Calculated properties

cubic perovskite TiSrO3, uniaxial strain ∥ [001]: +2%, transverse dimensions constant
functional: GW (G₀W₀@PBEsol)
calculated E_gap: 3.2 eV
lab value: unstrained TiSrO3 (cubic perovskite, Pm-3m): band gap 3.3 eV (indirect, approximate)

monoclinic SnSi2O6 (C2), uniaxial strain ∥ [100]: -1%
functional: PBE0@PBE
calculated E_gap: 5.8 eV

CuAu-ordered Ga2PAs, -3% (001) biaxial strain
functional: HSE06@PBE
calculated E_gap: 1.5 eV
lab value: unstrained Ga2PAs (alloy, F-43m): band gap 2.0 eV (300 K)

rock-salt SrSe
functional: PBE0@PBE
calculated E_gap: 3.9 eV
lab value: band gap 3.81 eV (NaCl type, single crystal, 2 K, indirect, X conduction band to Gamma valence band)

B2 RbBr
functional: GW (G₀W₀@PBE)
calculated E_gap: 6.3 eV
lab value: RbBr (rock salt, Fm-3m): band gap 7.2 eV (mostly low-temperature values)

shandite-type Pb2Rh3S2, +2% equibiaxial strain in (0001), other strain components zero
functional: LDA
calculated E_gap: 0.0 eV

cubic BiRb3 (Fm-3m), uniaxial strain ∥ [111]: +1.5%, transverse dimensions constant
functional: SCAN
calculated E_gap: 0.4 eV

wurtzite BeTe (P63mc), -2.25% equibiaxial strain in (0001), other strain components zero
functional: HSE06@PBE
remark: doubtful: the step to a band edge, which was taken from another method's bands, may not hold here
calculated E_gap: 2.5 eV
lab value: unstrained BeTe (F-43m): band gap 2.8 eV (indirect)

α-quartz GeO2, +2.4% (0001) biaxial strain
functional: HSE06@PBE
calculated E_gap: 5.0 eV
lab value: unstrained GeO2 (hexagonal, quartz type, P3121): band gap 6.6 eV

tetragonal HfO2, +2% (001) biaxial strain
functional: WC
calculated E_gap: 4.2 eV
lab value: unstrained HfO2 (phase not stated): band gap 5.8 eV

MoPt2-type Pt2W
functional: PBE
calculated E_gap: 0.0 eV

MgZnO2 (R3m)
functional: GW (G₀W₀@PBE)
calculated E_gap: 3.4 eV
lab value: MgZnO2 (alloy, P63mc): band gap 4.5 eV (film)

tetragonal ZnHgSe2 (P-4m2)
functional: r2SCAN+rVV10
calculated E_gap: 0.4 eV

trigonal SnPb2S3 (P-3m1), under 2 GPa
functional: LAK
calculated E_gap: 0.6 eV

Pd4Cu5Sn3 (P3m1)
functional: PBEsol
calculated E_gap: 0.0 eV

trigonal Ga2InN3 (P3m1), uniaxial strain ∥ [1-100]: -2.4%
functional: HSE06@PBE
calculated E_gap: 1.5 eV

trigonal CuSb2GaTe5 (P3m1), +3.6% equibiaxial strain in (0001), other strain components zero
functional: PBE+D3(BJ)
calculated E_gap: 0.0 eV

tetragonal NbK3O8 (I-42m)
functional: PBE
calculated E_gap: 2.8 eV

orthorhombic SiGe (Imm2), uniaxial strain ∥ [100]: -1.6%
functional: PBEsol
calculated E_gap: 0.3 eV
lab value: Si0.5Ge0.5 (alloy, amorphous): optical gap 1.45 eV (film, hydrogenated a-Si,Ge:H, about 50 at.% Ge, glow discharge, Tauc plot)

hexagonal MoSSe (P63mc)
functional: PBE0
calculated E_gap: 1.9 eV
lab value: MoSSe (P3m1): optical gap 1.78 eV (film, 1 layer, 0 K, photoluminescence of the neutral exciton)

cubic Bi4GaAl3 (P-43m), +1% (001) biaxial strain
functional: PBE
calculated E_gap: 0.0 eV

GaAlNa2Se2Te2, atomically thin sheet
functional: HSE06+D3(BJ)
calculated E_gap: 0.0 eV

Al2AsSb (P3m1), -2% biaxial strain in the (0001) plane
functional: B3PW91
calculated E_gap: 1.5 eV

orthorhombic BAl3Sb2As2 (Amm2)
functional: PBE
calculated E_gap: 0.0 eV